We ran SevenNet-0 (machine-learned potential) on Ba2CaTaO6 (C2/m) and found that its V/N is 15.9 Å3/atom.
When lanthanum arsenate (I41/amd) is calculated with MACE-MPA-0 (machine-learned potential), the V/N is 15.4 Å3/atom.
We ran GGA-PBEsol on CsRb3Mn2Sb4 (Amm2) and found that its V/N is 35.7 Å3/atom.
When Hf2TiTe6 (C2/m) is calculated with r2SCAN+D3(BJ), the V/N is 29.5 Å3/atom.
We ran MACE-MPA-0 (machine-learned potential) on stannite Cu2CdSnTe4 (biaxial ε∥ = +1.2%, (110) plane) and found that its V/N is 31.7 Å3/atom.
When C5FeO5 (C2/c) (1.5 GPa) is calculated with PET-OMat-S+D3(BJ) (machine-learned potential), the V/N is 14.0 Å3/atom. As measured, C5FeO5 (C2/c) at ambient pressure has a volume of 16.01 Å³/atom (diffraction).
When La2CoNiCu2Si4 (P4mm) (biaxial ε∥ = +1.5%, (110) plane) is calculated with GGA-PBEsol, the V/N is 16.3 Å3/atom.
We ran rVV10 on C10H12N2O8S2 (P-1) (+2% biaxial strain in the (001) plane) and found that its V/N is 10.5 Å3/atom. Measurements on unstrained C10H12N2O8S2 (P-1) find a volume of 10.53 Å³/atom (diffraction).
We ran SevenNet-0 (machine-learned potential) on Pb7S3SeTe3 (R3m) (-4.5% biaxial strain in the (10-10) plane) and found that its V/N is 29.8 Å3/atom.
When Zr2V2C3N (R-3m) is calculated with r2SCAN meta-GGA, the V/N is 10.7 Å3/atom.
When InB4N5 (I-4) is calculated with MS-PBEl, the V/N is 7.4 Å3/atom.
When MgGeSbAs (C2) (67% unlike-species pairs, C2 ordering) is calculated with GGA-PBEsol, the V/N is 27.7 Å3/atom.